{"formula": "Mg2CdZnS4", "sg": "Pm", "xc": "HSE06@PBE", "calculated Eg (direct) [eV]": 3.201}
{"formula": "ScBiAl2O6", "sg": "R3", "xc": "DFT (PBEsol)", "calculated Eg (direct) [eV]": 2.976}
{"formula": "orthorhombic-I HfO2", "sg": "Pbca, orthorhombic", "xc": "HSE06@PBE", "calculated Eg (direct) [eV]": 5.851, "expt.": "HfO2 (monoclinic, P21/c): smallest direct gap = 5.61 eV (powder, 300 K, diffuse reflectance)"}
{"formula": "AlBNAs", "sg": "P-6m2", "xc": "PBE0", "calculated Eg (direct) [eV]": 1.647}
{"formula": "w-BN", "sg": "P63mc", "case": "-2.4% uniaxial strain along [11-20], other dimensions held", "xc": "GFN1-xTB (tight binding)", "calculated Eg (direct) [eV]": 9.478, "expt.": "BN (hexagonal (h-BN), P63/mmc): smallest direct gap = 6.4 eV (film, 300 K, photocurrent spectroscopy)"}
{"formula": "orthorhombic AlNbO4", "sg": "Pbcn, orthorhombic", "case": "+2.4% biaxial strain in the (001) plane", "xc": "PBE0", "calculated Eg (direct) [eV]": 5.098}
{"formula": "rock-salt LiBr", "sg": "Fm-3m, cubic", "case": "at 5 GPa", "xc": "RPBE", "calculated Eg (direct) [eV]": 5.597, "expt.": "LiBr (Fm-3m) at ambient pressure: band gap = 7.6 eV"}
{"formula": "trigonal GaAl2N3", "sg": "P3m1, trigonal", "xc": "LAK", "calculated Eg (direct) [eV]": 3.944, "expt.": "GaAl2N3 (alloy, P63mc): band gap = 4.87 eV (film, optical transmittance and reflectance)"}
{"formula": "trigonal CdZn5SeTe5", "sg": "P3m1, trigonal", "xc": "DFT (PBEsol)", "calculated Eg (direct) [eV]": 0.418}
{"formula": "monoclinic GaAlO3", "sg": "Cm, monoclinic", "case": "+1.5% uniaxial strain along [001]", "xc": "GLLB-SC", "calculated Eg (direct) [eV]": 5.854, "expt.": "GaAlO3 (alloy, R-3c): band gap = 6.45 eV (film, XPS energy-loss onset)"}
{"formula": "hexagonal In2AlN3", "sg": "P6_3mc, hexagonal", "xc": "DFT (PBEsol)", "calculated Eg (direct) [eV]": 0.452}
{"formula": "monoclinic Hf2ZrTiO8", "sg": "Pm, monoclinic", "xc": "r2SCAN0", "calculated Eg (direct) [eV]": 5.731}
{"formula": "tetragonal ordered Mg0.5Cd0.5S", "sg": "P4/mmm, tetragonal", "xc": "DFT (PBE)", "calculated Eg (direct) [eV]": 1.413}
{"formula": "rhombohedral ordered Sc0.5Al0.5N", "sg": "R3m, rhombohedral", "xc": "DFT (PBEsol)", "calculated Eg (direct) [eV]": 3.066}
{"formula": "cubic LiF", "sg": "F-43m, cubic", "case": "at 6 GPa", "xc": "GW (G₀W₀@PBE)", "calculated Eg (direct) [eV]": 12.66, "expt.": "LiF (rock-salt, Fm-3m) at ambient pressure: band gap = 14.0 eV (approximate)"}
{"formula": "rhombohedral ordered AlP0.5As0.5", "sg": "R3m, rhombohedral", "case": "-1.2% biaxial strain in the (11-20) plane", "xc": "PBE+D3(BJ)", "calculated Eg (direct) [eV]": 2.172}